1. Cu2Sb in P4/nmm, +0.75% biaxial strain in the (001) plane: r²SCAN density of electronic states g(E) within roughly 0.2 eV on either side of the Fermi level 0.278 states/eV per atom, elastic strain energy 0.794 meV atom⁻¹, ⟨σ∥⟩ (tension positive) 1.044 GPa
2. intermetallic LiMg2 in P-3m1, [11-20] axis strained uniaxially by +0.75%: GGA-PBEsol density of electronic states g(E) within roughly 0.2 eV on either side of the Fermi level 0.436 states/eV per atom, elastic strain energy 0.184 meV atom⁻¹, σ_uniaxial (tensile > 0) 0.281 GPa
3. BiRuO3 (bismuth ruthenium oxide) in R3c, uniaxially strained by +2.4% along [0001], zero transverse strain: GGA-PBE density of electronic states g(E) within roughly 0.2 eV on either side of the Fermi level 0.705 states/eV per atom
4. NiAs-type chromium(II) telluride in P6_3/mmc: LDA (remark: not the ground state) density of electronic states g(E) within roughly 0.2 eV on either side of the Fermi level 1.332 states/eV per atom, maximum spin magnetic moment on a single atom 3.188 μ_B; vs observed: ordered moment 2.45 μB (NiAs type, for Cr)
5. ThCr2Si2-type Ir2YSi2, external pressure of 6 GPa: r²SCAN density of electronic states g(E) within roughly 0.2 eV on either side of the Fermi level 0.310 states/eV per atom
6. Ni4SiGe3 in Pm, +3.6% shear strain between [001] and [100]: WC density of electronic states g(E) within roughly 0.2 eV on either side of the Fermi level 0.286 states/eV per atom
7. Ni3S2 in R32: LDA density of electronic states g(E) within roughly 0.2 eV on either side of the Fermi level 0.363 states/eV per atom
8. calcium ruthenium trioxide in I4/mcm: r²SCAN density of electronic states g(E) within roughly 0.2 eV on either side of the Fermi level 0.308 states/eV per atom, spin polarisation near the Fermi level -96.83 %, maximum spin magnetic moment on a single atom 1.465 μ_B
9. Ti3V2N5 (titanium vanadium nitride) in R-3m, [0001] axis strained uniaxially by +2%: GGA-PBEsol (remark: doubtful) density of electronic states g(E) within roughly 0.2 eV on either side of the Fermi level 0.503 states/eV per atom, elastic strain energy 4.511 meV atom⁻¹
10. Ti3TaSi2Ge2 in Pmmm, -4.5% equibiaxial strain in (100), other strain components zero: GGA-PBE (remark: doubtful: the average over energy may be far from the value at the Fermi level itself, and can even change the other way) density of electronic states g(E) within roughly 0.2 eV on either side of the Fermi level 0.571 states/eV per atom
11. La2VMoN4 in P-6m2, +3% biaxial strain in the (0001) plane: GGA-PBEsol density of electronic states g(E) within roughly 0.2 eV on either side of the Fermi level 0.413 states/eV per atom, elastic strain energy 17.27 meV atom⁻¹, ⟨σ∥⟩ (tension positive) 6.977 GPa
12. NiPt in P-6m2: GGA-PBEsol density of electronic states g(E) within roughly 0.2 eV on either side of the Fermi level 1.713 states/eV per atom, average vF 2.545 10⁵ m/s, spin polarisation near the Fermi level -73.96 %, maximum spin magnetic moment on a single atom 0.785 μ_B; vs observed: Ni0.5Pt0.5 (alloy, Fm-3m): ordered moment 0.28 μB (for Ni, magnetic diffuse neutron scattering)
13. manganese aluminium boride MAB phase: GGA-PBE density of electronic states g(E) within roughly 0.2 eV on either side of the Fermi level 0.537 states/eV per atom, spin polarisation near the Fermi level 15.56 %, maximum spin magnetic moment on a single atom 0.298 μ_B; vs observed: ordered moment 0.71 μB (for Mn, at 1.6 K, by neutron diffraction)
14. HfNbSe4 in P2/m, at 2 GPa: AM05 density of electronic states g(E) within roughly 0.2 eV on either side of the Fermi level 0.423 states/eV per atom
15. NaGa3Al in P6/mmm: r²SCAN (remark: doubtful) density of electronic states g(E) within roughly 0.2 eV on either side of the Fermi level 0.323 states/eV per atom
16. hexagonal close-packed lanthanum metal, (0001) biaxial strain, ε = +0.8%: BLYP density of electronic states g(E) within roughly 0.2 eV on either side of the Fermi level 2.165 states/eV per atom, elastic strain energy 0.798 meV atom⁻¹, ⟨σ∥⟩ (tension positive) 0.278 GPa